Simulation summary

## trigonal Ge3C [P3m1, No. 156]
GFN1-xTB (tight binding) results
remark: without LO-TO splitting
highest zone-center phonon frequency: 499 cm⁻¹

## marcasite-type iron diphosphide [Pnnm, No. 58]
GGA-PBEsol results
remark: without LO-TO splitting
highest zone-center phonon frequency: 495 cm⁻¹

## monoclinic ordered MoSe0.75Te1.25 [Pm, No. 6]
rVV10 results
calculated band gap: 0.00 eV

## rhombohedral ordered OsGe0.25Si0.75 [R3, No. 146], +3% (11-20) biaxial strain
HSE06@PBE results
remark: doubtful: the step to a band edge, which was taken from another method's bands, may not hold here
calculated smallest direct gap: 0.725 eV

## GaAlB2N4 [Cm], -3% uniaxial strain along [001]
MACE-MPA-0 (machine-learned potential) results
energy relative to the unstrained cell: 9.069 meV/atom
uniaxial stress, positive in tension: -11.48 GPa

## cubic silver metavanadate [Fd-3m, No. 227]
GGA-PBEsol results
calculated smallest direct gap: 1.019 eV

## ZnTe [F-43m], +1.6% biaxial strain in the (001) plane
PET-OMat-S (machine-learned potential) results
remark: without LO-TO splitting
highest zone-center phonon frequency: 161 cm⁻¹
measured: unstrained ZnTe (zinc blende, F-43m): highest zone-centre phonon = 177 cm⁻¹ (single crystal, 300 K, off-resonance Raman)

## tetragonal HfSn3Se8 [I-42m, No. 121]
GGA-PBEsol results
volume: 24.9 Å³ per atom